{"formula": "Rb3RhF6", "sg": "P-1", "case": "Ti substituting for Rh, 1 in 4", "xc": "PBEsol", "net spin moment of the cell [μB]": 1, "largest spin moment on one atom [μB]": 0.697}
{"formula": "hexagonal Ni2 P1 Te2", "sg": "No. 194", "case": "ultrathin sheet, 3 layers", "xc": "r2SCAN+D3(BJ)", "computed band gap [eV]": 0.00}
{"formula": "tetragonal As1 Na10 O8 P1 Te2", "sg": "No. 115", "xc": "HSE06", "energy of mixing from Na5PO4Te and Na5AsO4Te in the P4/nmm structure [meV/atom]": 0.687}
{"formula": "(100) orthorhombic Hg1 Se1 Te1 Zn1 surface", "sg": "No. 31", "case": "4.3 Å film", "xc": "LDA", "surface energy [J/m2]": 0.28}
{"formula": "monoclinic Fe2 Ni3 Pt4", "sg": "No. 12", "xc": "PBEsol", "formation energy [eV/atom]": -0.15}
{"formula": "Fe3 Pt1", "case": "(100) thin film, about 7 Å thick, with Mn for the outermost Fe", "xc": "HSE06", "magnetic moment [μB/atom]": 2.87}
{"formula": "Li5AlS4", "sg": "P21/m", "case": "Mg substituting for Al, 1 in 4", "xc": "r²SCAN", "substitution energy [eV]": 1.86}
{"formula": "Cu2GeSe3", "sg": "Cmc21", "xc": "r2SCAN+D3(BJ)", "remark": "doubtful: it includes the strain energy of another functional's geometry", "formation energy [eV/atom]": -0.27, "experiment": "Cu2GeSe3 (Cc): formation enthalpy -173.9 kJ/mol (powder, 298 K, EMF with a solid Cu+ electrolyte)"}
{"formula": "SiO2", "sg": "P1", "case": "C substituting for O (site 3 of 8), 1 in 32", "xc": "HSE06", "remark": "doubtful: it includes the strain energy of another functional's geometry", "substitution energy [eV]": 8.01}
{"formula": "rhombohedral Bi1 F6 Rh1", "sg": "No. 148", "case": "silicon-on-bismuth substitution, 1 in 4", "xc": "PET-OMat-S (machine-learned potential)", "substitution energy [eV]": -1.28}
{"formula": "(001) tetragonal Ni1 Pt2 surface", "sg": "No. 139", "case": "16.5 Å film", "xc": "PBEsol", "density of states within about 0.2 eV of the Fermi level [states/eV per atom]": 1.465, "spin polarisation near the Fermi level [%]": -37.79, "largest spin moment on one atom [μB]": 0.843, "orbital moment of the most magnetic element [μB]": 0.023}
{"formula": "Zr9Si15GeC23", "sg": "P31m", "xc": "PBE0-1/3", "computed widest gap near the Fermi level [eV]": 2.097, "computed gap between filled and empty levels [eV]": 2.097}
{"formula": "CsNaC2", "sg": "Pbcm", "case": "N substituting for C (5-fold site), 1 in 16", "xc": "vdW-DF-cx", "remark": "doubtful: the moment doesn't fit the electron count, so bands are partly filled on this k-mesh", "net spin moment of the cell [μB]": 0.778, "largest spin moment on one atom [μB]": 0.070}
{"formula": "triclinic ordered Ge0.1875Si0.8125", "sg": "No. 1", "case": "neutral silicon-site vacancy (site 3 of 7), 32-atom cell, Si-rich", "xc": "r2SCAN+SOC", "remark": "doubtful: it includes the strain energy of another functional's geometry", "formation energy [eV]": 3.74}
{"formula": "orthorhombic Ag3 Co5", "sg": "No. 65", "xc": "EAM (force field)", "volume [Å³/atom]": 13.6}
{"formula": "(11-20) rhombohedral Cd1 Mg1 Te4 Zn2 surface", "sg": "No. 160", "case": "8.8 Å film", "xc": "PBEsol", "ionization potential [eV]": 5.39}
{"formula": "Ba2Ag3Se2S2", "sg": "I4/mmm", "case": "(100) surface, 7.1 Å film", "xc": "HSE06", "work function [eV]": 4.85}
{"formula": "(010) orthorhombic Ag3 In1 Mg2 surface", "sg": "No. 65", "case": "13.9 Å film", "xc": "LDA", "computed band gap [eV]": 0.00}
{"formula": "tetragonal Ga1 Sc1 Zn2", "sg": "No. 123", "case": "indium-on-gallium substitution, 1 in 8", "xc": "LDA", "density of states within about 0.4 eV of the Fermi level [states/eV per atom]": 0.560}
{"formula": "rhombohedral Al3 Mo2 V2", "sg": "No. 166", "xc": "PBEsol", "lowest optical phonon at the zone centre (negative if imaginary) [cm⁻¹]": 139.5}
{"formula": "MnCoS2", "sg": "P-4m2", "case": "sheet, 1 layer", "xc": "r2SCAN+D3(BJ)", "formation energy [eV/atom]": -0.43}
{"formula": "orthorhombic As3 B1 Ga1 In1", "sg": "No. 44", "case": "phosphorus-on-arsenic substitution (next to 2 B), 1 in 15", "xc": "HSE06", "remark": "doubtful: it includes the strain energy of another functional's geometry", "substitution energy [eV]": -0.09}
{"formula": "(001) cubic O1 Ti3 Zn2 surface", "sg": "No. 213", "case": "5.1 Å film", "xc": "PBEsol", "density of states within about 0.2 eV of the Fermi level [states/eV per atom]": 1.069}
{"formula": "triclinic Al5 Ga2 Ge1 Sb8", "sg": "No. 1", "case": "close pair", "xc": "LDA", "remark": "doubtful: it includes the strain energy of another functional's geometry", "interaction energy of the pair (negative for attraction) [eV]": -0.028}